{"formula": "ordered GeS0.5Se0.5", "sg": "No. 166", "case": "4 GPa", "xc": "DFT-PBE", "unit-cell edge length a [Å]": 3.843, "unit-cell parameter c [Å]": 18.80, "density ρ [g/cm3]": 5.308, "average nearest-neighbour interatomic distance [Å]": 2.697, "d_min(Se–first shell) [Å]": 2.757, "distance from selenium to the furthest atom in its first coordination sphere [Å]": 2.757}
{"formula": "ordered W0.5Mo0.5", "sg": "No. 74", "case": "uniaxial [010] strain of -2.4%", "xc": "DFT-PBEsol", "unit-cell edge length a [Å]": 3.162, "b lattice parameter [Å]": 4.340, "unit-cell parameter c [Å]": 8.973, "density ρ [g/cm3]": 15.09, "average nearest-neighbour interatomic distance [Å]": 2.685, "d_min(W–first shell) [Å]": 2.685}
{"formula": "ZnAl6SnN8 (zinc aluminum tin nitride)", "sg": "No. 6", "case": "uniaxial [010] strain of -4.5%", "xc": "DFT-PBE", "unit-cell edge length a [Å]": 5.205, "b lattice parameter [Å]": 6.086, "unit-cell parameter c [Å]": 5.614, "density ρ [g/cm3]": 4.277, "average nearest-neighbour interatomic distance [Å]": 1.896, "d_min(Al–first shell) [Å]": 1.851}
{"formula": "CsI (cesium iodide)", "sg": "No. 225", "experimental value": "a = 7.66 Å (β, rock-salt); CsI (Pm-3m): density = 4.53 g/cm³ (undoped)", "xc": "DFT-PBEsol", "unit-cell edge length a [Å]": 7.632, "density ρ [g/cm3]": 3.882, "average nearest-neighbour interatomic distance [Å]": 3.816}
{"formula": "PbGe2Te3", "sg": "No. 71", "xc": "DFT (r2SCAN)", "unit-cell edge length a [Å]": 4.338, "b lattice parameter [Å]": 6.190, "unit-cell parameter c [Å]": 13.16, "density ρ [g/cm3]": 6.911, "average nearest-neighbour interatomic distance [Å]": 3.004}
{"formula": "spinel cobalt orthogermanate", "experimental value": "a = 8.317 Å (spinel)", "xc": "DFT (r2SCAN)", "unit-cell edge length a [Å]": 8.273, "density ρ [g/cm3]": 5.971, "average nearest-neighbour interatomic distance [Å]": 1.864}
{"formula": "ordered HfSi0.875Ge0.125", "sg": "No. 12", "xc": "DFT-PBEsol", "remark": "doubtful", "unit-cell edge length a [Å]": 9.412}
{"formula": "Y5Ni2Bi intermetallic", "sg": "No. 140", "case": "-1.2% (001) biaxial strain", "xc": "DFT-PBEsol", "unit-cell edge length a [Å]": 7.508, "unit-cell parameter c [Å]": 13.60, "density ρ [g/cm3]": 6.678, "average nearest-neighbour interatomic distance [Å]": 2.888, "d_min(Ni–first shell) [Å]": 2.784, "distance from nickel to the furthest atom in its first coordination sphere [Å]": 2.939}
{"formula": "CeAgCuGe2 (cerium silver copper germanide)", "sg": "No. 119", "case": "-0.5% (001) biaxial strain", "xc": "DFT-PBE", "unit-cell edge length a [Å]": 4.224, "unit-cell parameter c [Å]": 10.75, "density ρ [g/cm3]": 7.908, "average nearest-neighbour interatomic distance [Å]": 2.661, "d_min(Ge–first shell) [Å]": 2.474, "distance from germanium to the furthest atom in its first coordination sphere [Å]": 2.562}
{"formula": "HfTaN2 (hafnium tantalum nitride)", "sg": "No. 187", "case": "uniaxial [0001] strain of +1.5%", "xc": "DFT-PBEsol", "unit-cell edge length a [Å]": 3.007, "unit-cell parameter c [Å]": 5.590, "density ρ [g/cm3]": 14.70, "average nearest-neighbour interatomic distance [Å]": 2.214, "d_min(N–first shell) [Å]": 2.199, "distance from nitrogen to the furthest atom in its first coordination sphere [Å]": 2.259}
{"formula": "BaAl2Si2 (barium aluminum silicide)", "sg": "No. 62", "experimental value": "a = 10.074, b = 4.226, c = 10.865 Å (10 K, diffraction, on the paper's own axes)", "xc": "DFT-PBE", "unit-cell edge length a [Å]": 10.11, "b lattice parameter [Å]": 4.258, "unit-cell parameter c [Å]": 10.91, "density ρ [g/cm3]": 3.500, "average nearest-neighbour interatomic distance [Å]": 2.684, "d_min(Si–first shell) [Å]": 2.521}
{"formula": "SnGe7Si4", "sg": "No. 156", "case": "+1% (0001) biaxial strain", "xc": "DFT-PBEsol", "unit-cell edge length a [Å]": 4.033, "unit-cell parameter c [Å]": 19.72, "density ρ [g/cm3]": 4.419, "average nearest-neighbour interatomic distance [Å]": 2.444, "d_min(Ge–first shell) [Å]": 2.407, "distance from germanium to the furthest atom in its first coordination sphere [Å]": 2.479}
{"formula": "ordered In0.5Ga0.375Al0.125N", "sg": "No. 6", "case": "+1% (001) biaxial strain", "xc": "DFT-PBE", "unit-cell edge length a [Å]": 8.087, "b lattice parameter [Å]": 3.403, "unit-cell parameter c [Å]": 8.035, "density ρ [g/cm3]": 6.076, "average nearest-neighbour interatomic distance [Å]": 2.025, "d_min(Al–first shell) [Å]": 1.895}
{"formula": "SiO2", "sg": "P6222", "experimental value": "a = 4.997, c = 5.458 Å (β-quartz, high-temperature phase, listed with 575 C), density = 2.533 g/cm³ (β-quartz)", "xc": "DFT-PBE", "unit-cell edge length a [Å]": 5.107, "unit-cell parameter c [Å]": 5.588, "density ρ [g/cm3]": 2.371, "average nearest-neighbour interatomic distance [Å]": 1.623, "d_min(Si–first shell) [Å]": 1.623, "distance from silicon to the furthest atom in its first coordination sphere [Å]": 1.623}
{"formula": "B2 ZrRh", "experimental value": "a = 3.295 Å (diffraction)", "xc": "DFT-PBE", "unit-cell edge length a [Å]": 3.295, "density ρ [g/cm3]": 9.009, "average nearest-neighbour interatomic distance [Å]": 2.854}
{"formula": "InAl3N4", "sg": "Cm", "case": "-0.5% uniaxial strain along [001]", "xc": "DFT-PBEsol", "unit-cell edge length a [Å]": 11.77, "b lattice parameter [Å]": 3.211, "unit-cell parameter c [Å]": 5.546, "density ρ [g/cm3]": 4.503, "average nearest-neighbour interatomic distance [Å]": 1.919, "d_min(N–first shell) [Å]": 1.858}